First-principles data

Formula & Space group & Case & Theory & Remark & Highest Γ-point phonon frequency [1/cm] & measured \\
\hline
Ru3 Si1 & Fm$\bar{3}$m, no. 225 & constrained to the Fe$_{3}$Si lattice & PET-OMat-S (machine-learned potential) & without LO-TO splitting & 394 & - \\
Pb5 S4 Te1 & R$\bar{3}$m, no. 166 & -1% (11$\bar{2}$0) biaxial strain & HSE06 hybrid DFT & without LO-TO splitting & 234 & - \\
As1 In5 P3 Sb1 & Cm, no. 8 & +2.25% (001) biaxial strain & PET-MAD-S 1.6 (machine-learned potential) & without LO-TO splitting & 312 & - \\
C2 Cr1 Mo1 Ta1 V1 & P4mm, no. 99 & +1% uniaxial deformation along [110] & GGA-PBEsol & without LO-TO splitting & 721 & - \\
Cu1 Ge1 Zn1 & F$\bar{4}$3m, no. 216 & - & rev-vdW-DF2 & without LO-TO splitting & 189 & - \\
BaSrMgTe3 & Cmcm & on the lattice of BaCaMgTe3 & r2SCAN meta-GGA & without LO-TO splitting & 277 & - \\
WAu5 & Cmmm & - & r2SCAN meta-GGA & without LO-TO splitting & 145 & - \\
Ca1 Hf1 Na2 Te4 & P2/m, no. 10 & 4 GPa & r2SCAN meta-GGA & without LO-TO splitting & 233 & - \\
As3 Ga1 In3 Sb1 & P3m1, no. 156 & - & r2SCAN meta-GGA & without LO-TO splitting & 241 & - \\
As1 Sb1 Sr4 & P4/mmm, no. 123 & - & HSE12 & without LO-TO splitting & 143 & - \\
LiInS & Cmcm & - & PET-MAD-S 1.6 (machine-learned potential) & without LO-TO splitting & 291 & - \\
NaCl-type GaN & - & +4.5% (110) biaxial strain & GFN1-xTB (tight binding) & without LO-TO splitting & 85 & unstrained GaN (F-43m): highest zone-centre phonon = 552 cm⁻¹ \\